First-principles data

Compound & Space group & Functional & Calculated band gap [eV] & measured \\
\hline
AgInP$_{4}$S$_{6}$ & P3 & HSE06 & 2.28 & - \\
wurtzite BAs & P63mc & TASK & 1.56 & BAs (zincblende, F-43m): band gap = 1.83 eV (single crystal, UV-Vis transmission) \\